{"formula": "anatase TiO2", "sg": "I41/amd", "case": "Pd substitutional on Ti (PdTi), Pd doping level: 25%", "xc": "evGW0@r2SCAN", "calculated largest eigenvalue gap in the neighborhood of the Fermi level [eV]": 2.812, "calculated HOMO-LUMO gap [eV]": 2.812, "experimental value": "undoped TiO2 (anatase, I41/amd): band gap 3.3 eV (powder, UV-vis diffuse reflectance)"}
{"formula": "SnGa8Fr6", "sg": "Cm", "case": "well-separated dopants", "xc": "vdW-DF2", "calculated HOMO-LUMO gap [eV]": 0.000}
{"formula": "ZnCoFe (100)", "sg": "I4mm", "case": "film thickness 11.4 Å", "xc": "DFT-HSE06", "total magnetic moment per atom [μ_B/atom]": 1.62}
{"formula": "Ni12Pd2Ge7", "sg": "P-6", "case": "neutral Ge vacancy (VGe) (site 3 of 3), supercell size: 42 atoms, reference: pure elements", "xc": "optB88-vdW", "remark": "doubtful: it includes the strain energy of another functional's geometry", "E_f [eV]": 1.48}
{"formula": "Al8Cu2MoW", "sg": "P312", "case": "In substitutional on Al (InAl) (next to 6 Al, 3 Cu and 3 W), sublattice concentration 1/24", "xc": "DFT-PBEsol", "density of states within about 0.4 eV of the Fermi energy [states/eV per atom]": 0.571}
{"formula": "VNb2HfC4 (100)", "sg": "I4/mmm", "case": "film thickness 4.4 Å", "xc": "DFT-PBEsol", "surface energy per unit area [J m-2]": 1.79}
{"formula": "AuCsSe2S", "sg": "C2/c", "case": "neutral S vacancy (VS), supercell size: 30 atoms, reference: pure elements", "xc": "DFT (LDA)", "remark": "doubtful: it includes the strain energy of another functional's geometry", "E_f [eV]": 0.55}
{"formula": "FeHf4Si", "sg": "P4/mcc", "xc": "DFT-HSE06", "density of states within about 0.4 eV of the Fermi energy [states/eV per atom]": 0.673}
{"formula": "Sr4YPt4", "sg": "C2/m", "xc": "DFT-PBEsol", "E_form [eV/atom]": -0.72}
{"formula": "Cu4AuPd5", "sg": "Amm2", "xc": "r2SCAN+D3(BJ)", "calculated energy band gap [eV]": 0.00}
{"formula": "IrIn3", "sg": "Cmcm", "xc": "PET-OMAD-S (machine-learned potential)", "remark": "without LO-TO splitting", "ω_max(Γ) [1/cm]": 174}
{"formula": "Pt2Si", "sg": "I4/mmm", "case": "Re substitutional on Si (ReSi), sublattice concentration 1/8", "xc": "DFT-r2SCAN", "density of states within about 0.4 eV of the Fermi energy [states/eV per atom]": 0.320, "DOS spin polarization near E_F [%]": 10.62, "total spin magnetic moment of the cell [μB]": 2.072, "maximum local spin moment [μB]": 1.492}
{"formula": "K2B2S7", "sg": "P-1", "case": "Sr substitutional on K (SrK), sublattice concentration 1/8", "xc": "DFT-HSE06", "calculated largest eigenvalue gap in the neighborhood of the Fermi level [eV]": 1.615, "calculated HOMO-LUMO gap [eV]": 1.615, "total spin magnetic moment of the cell [μB]": 1, "maximum local spin moment [μB]": 0.250}
{"formula": "Mo2W2Ta3 (010)", "sg": "P-1", "case": "film thickness 6.0 Å", "xc": "DFT-r2SCAN", "remark": "doubtful: a label or description may not fit the structure that was computed", "electron work function [eV]": 4.40}
{"formula": "AsP2S6", "sg": "P-31m", "xc": "PBEsol+D3(BJ)", "mean atomic volume [Å³/atom]": 17.3}
{"formula": "Rh2Ta (001)", "sg": "I41/amd", "case": "film thickness 6.0 Å", "xc": "DFT-PBEsol", "electron work function [eV]": 4.83}
{"formula": "ZnIrLa", "sg": "Pnma", "case": "neutral La-on-Ir antisite defect (LaIr), 24-atom supercell", "xc": "DFT-r2SCAN", "density of states within about 0.4 eV of the Fermi energy [states/eV per atom]": 0.565}
{"formula": "Mg3Ga2Si3N8", "sg": "P-4", "case": "Al substituting for Ga (site 1 of 2), 1 in 4", "xc": "DFT-r2SCAN", "substitution energy E_sub [eV]": -2.02}
{"formula": "NiRu2Sc3", "sg": "P4/mmm", "case": "neutral interstitial H atom (H_i), supercell size: 24 atoms, reference: pure elements", "xc": "DFT-HSE06", "remark": "doubtful: it includes the strain energy of another functional's geometry", "E_f [eV]": -0.79}
{"formula": "Al8Cu2Ni2Pt3Co", "sg": "I4mm", "xc": "DFT-PBEsol", "total magnetic moment per atom [μ_B/atom]": 0.04}
{"formula": "NiPdCo", "sg": "C2/m", "xc": "HISS", "density of states within about 0.2 eV of the Fermi energy [states/eV per atom]": 0.256, "DOS spin polarization near E_F [%]": -25.75, "maximum local spin moment [μB]": 2.319}
{"formula": "MgZnSiGeP4", "sg": "I-4", "xc": "DFT (LDA)", "remark": "doubtful: it includes the strain energy of another functional's geometry", "E_form [eV/atom]": -0.30}
{"formula": "Ni7Cr", "sg": "P4/mmm", "case": "Mo substitutional on Cr (MoCr), sublattice concentration 1/4", "xc": "DFT-PBEsol", "remark": "doubtful", "a-axis lattice constant [angstrom]": 4.930, "lattice constant c [angstrom]": 3.470, "average distance from the impurity site to the 12 nearest atoms [angstrom]": 2.480, "volume change per atom [%]": 1.363}
{"formula": "Zn2CuAu (100)", "sg": "Pmmn", "case": "film thickness 11.0 Å", "xc": "DFT-r2SCAN", "mean nearest-neighbour (NN) spacing [angstrom]": 2.638, "film thickness (nucleus to nucleus) [angstrom]": 9.034, "smallest interatomic separation [angstrom]": 2.616}
{"formula": "tetragonal RuSrO3", "sg": "I4/mcm", "case": "Zr substitutional on Sr (ZrSr), sublattice concentration 1/8", "xc": "HSE12s", "total spin magnetic moment of the cell [μB]": 14, "maximum local spin moment [μB]": 1.194}
{"formula": "PTe", "sg": "C2/m", "xc": "rVV10", "remark": "doubtful: the cells may differ in a second way, such as a distortion that only some of them made, so their differences needn't come from the stated change", "density of states within about 0.4 eV of the Fermi energy [states/eV per atom]": 0.273}
{"formula": "AlB5P4As2", "sg": "P3m1", "case": "neutral As vacancy (VAs) (3-fold site), 36-atom supercell", "xc": "DFT-r2SCAN", "average outward displacement of the defect's nearest neighbors [angstrom]": 0.053, "largest displacement of a host atom [angstrom]": 2.667}
{"formula": "GaRh2CaSi", "sg": "I4mm", "xc": "MS0", "calculated energy band gap [eV]": 0.00}
{"formula": "CdBa2B2O6 (100)", "sg": "C2/m", "case": "film thickness 8.5 Å", "xc": "DFT-PBEsol", "surface energy per unit area [J m-2]": 0.72}
{"formula": "RhScLaSi2 (100)", "sg": "I-4m2", "case": "film thickness 6.2 Å", "xc": "MACE-MPA-0 (machine-learned potential)", "surface energy per unit area [J m-2]": 1.37}
{"formula": "Al2Au8Mg", "sg": "C2/m", "xc": "DFT (LDA)", "density of states within about 0.4 eV of the Fermi energy [states/eV per atom]": 0.245}
{"formula": "NiCoGe2 (010)", "sg": "Pmn21", "case": "film thickness 10.6 Å", "xc": "DFT-r2SCAN", "electron work function [eV]": 4.75}